Zn3HgSe2Te2 (Pm) by DFT-PBEsol -> calculated minimum direct band gap 0.201 eV
intermetallic Al2MnNi (P4/mmm) by DFT-PBE -> net magnetic moment μ 0.54 μ_B/atom [measured: Ni0.5Mn0.5Al (alloy, Pm-3m): saturation moment per atom 0.385 μB (4 K, vibrating sample magnetometry)]
rhombohedral GeSe (R3m), +2% (0001) biaxial strain, out-of-plane dimension fixed by rSCAN (remark: doubtful: it relaxed to a cell whose proportions differ from the given one's by over 8%) -> strain energy per atom 7.223 meV per atom, mean biaxial stress (tension positive) 2.319 GPa
palladium nickel manganese nitride (Pd3Ni3Mn2N2) (P4mm) by MACE-MPA-0 (machine-learned potential) -> K_0 159 GPa
ZnSiO3 (C2/m) by PBE+D3(BJ) -> direction-averaged hole mass m_h (harmonic mean) 1.473 m0
calcium aluminum tantalum oxide (Ca2AlTaO6) (P4/mmm) by HSE06@PBE -> calculated minimum direct band gap 4.208 eV
barium aluminum niobium selenide (Ba2AlNbSe6) (P4/mmm) by PET-OMat-S (machine-learned potential) -> lowest optical phonon frequency at Γ (imaginary shown as negative) -86.46 1/cm
geikielite (TiMgO3) (R-3), in the MgGeO3 lattice by HSEsol -> calculated minimum direct band gap 5.405 eV [measured: unstrained TiMgO3 (geikielite, R-3): band gap 3.7 eV]
InS, sheet by HSE06@PBE -> calculated minimum direct band gap 2.504 eV
WTa4CN4 (P3m1) by hybrid DFT (HSE06) -> calculated energy gap 0.00 eV
Cu3Au-type Pt3Mn by DFT-PBE -> length of lattice vector a 3.926 Å, mass density 17.57 g cm⁻³, average nearest-neighbour interatomic distance 2.776 Å [measured: a = 3.89 Å]
intermetallic Co3Cu2 (P3m1), +2% equibiaxial strain in (0001) by DFT-PBEsol -> near-Fermi-level density of states (DOS, window half-width ≈ 0.2 eV) 0.863 states/eV per atom, electron spin polarization in an energy window around E_F -60.26 %, largest local magnetic moment (spin contribution) 1.644 μ_B
sodium vanadium sulfide (NaVS2) (C2/m), +3% equibiaxial strain in (001) by DFT-PBEsol -> largest local magnetic moment (spin contribution) 1.618 μ_B, strain energy per atom 10.36 meV per atom, mean biaxial stress (tension positive) 3.031 GPa
Ruddlesden-Popper Sr2SnO4 (I4/mmm) by rigid-ion Morse (force field) -> volume 15.0 Å³ per atom
gallium aluminum arsenide (GaAl3As4) (Amm2), +1.5% uniaxial strain parallel to [100] by r²SCAN+D3(BJ)-ATM -> lowest optical phonon frequency at Γ (imaginary shown as negative) 70.16 1/cm, mean electronic dielectric constant ε_∞ 8.964, direction-averaged n(0) 2.994 [measured: Al0.75Ga0.25As (alloy, F-43m): refractive index 3.08 (film, at 1310 nm, m-line grating coupling)]
barium lead zirconium oxide (BaPbZr2O6) (P4/mmm) by DFT-PBEsol (remark: doubtful) -> conduction-band effective mass 0.90 m0
cesium tin chloride (CsSnCl3) (Pm-3m), in the CsGeCl3 lattice by PET-OMat-S (machine-learned potential) -> isotropic shear modulus μ (Hill approximation) 12.68 GPa, polycrystalline Young's modulus (Hill) 34.66 GPa, elastic stiffness constant C11 92.80 GPa, elastic stiffness constant C12 18.53 GPa, elastic stiffness constant C44 4.93 GPa, Poisson's ratio (Voigt–Reuss–Hill average) 0.367
chromium aluminum bromide (CrAlBr6), freestanding sheet by hybrid DFT (HSE06) -> CBM depth below vacuum 4.33 eV
nickel oxide (NiO) (Fm-3m), +1% equibiaxial strain in (001) by DFT-PBEsol (remark: not the ground state) -> calculated energy gap 0.00 eV [measured: unstrained NiO (rock salt, Fm-3m): band gap 3.7 eV]
calcium strontium tin oxide (CaSrSn2O6) (P4/mmm) by HSE06@PBE -> calculated minimum direct band gap 4.289 eV
α-SnTe by DFT-PBEsol -> volume 30.9 Å³ per atom [measured: SnTe (Fm-3m): volume 31.45 Å³/atom (diffraction)]
intermetallic Zr2PdNi (P4/mmm) by WC -> volume 17.0 Å³ per atom
rock-salt PbTe (Fm-3m) by DFT-PBE -> volume 35.4 Å³ per atom [measured: volume 33.60 Å³/atom (diffraction)]
gallium aluminum nitride (GaAlN2) (Cm), Cm ordered phase, 44% dissimilar pairs by optB88-vdW (remark: doubtful: it includes the strain energy of another functional's geometry) -> energy relative to the Cm ordering with 50% unlike pairs 1.267 meV per atom